First-principles data

Calculations on Co2CaSi2 (space group I4/mmm, No. 139) with r²SCAN, from the Fermi surface yield an average unscreened plasma frequency of 4.15 eV.
With r²SCAN, from the Fermi surface, we obtain for Ti2VC3 (space group Immm) an average unscreened plasma frequency of 4.62 eV.
With r²SCAN, from the Fermi surface, we obtain for half-Heusler RuHfSb an average unscreened plasma frequency of 4.18 eV.
With r²SCAN, from the Fermi surface, we obtain for AlNiHf (space group Imma, No. 74) an average unscreened plasma frequency of 4.06 eV.
With r²SCAN, from the Fermi surface, we obtain for Ni12Ta3Ti (space group Fmm2, No. 42) an average unscreened plasma frequency of 3.38 eV.
With r²SCAN, from the Fermi surface, we obtain for Zr9C6As4 (space group P-3m1) an average unscreened plasma frequency of 3.35 eV.
Calculations on CaF2-type nickel disilicide with r²SCAN, from the Fermi surface yield an average unscreened plasma frequency of 5.46 eV. Measurements on it find a plasma energy of 4.6 eV.
Calculations on Ni5Pa (space group P6/mmm, No. 191) with r²SCAN, from the Fermi surface yield an average unscreened plasma frequency of 3.20 eV.
With r²SCAN, from the Fermi surface, we obtain for Al2Ac (space group Imma, No. 74) an average unscreened plasma frequency of 2.88 eV.
With r²SCAN, from the Fermi surface, we obtain for Co2MnV (space group Fm-3m, No. 225) an average unscreened plasma frequency of 3.84 eV.
With r²SCAN, from the Fermi surface, we obtain for Ta2FeAl3 (space group P63/mmc) an average unscreened plasma frequency of 2.60 eV.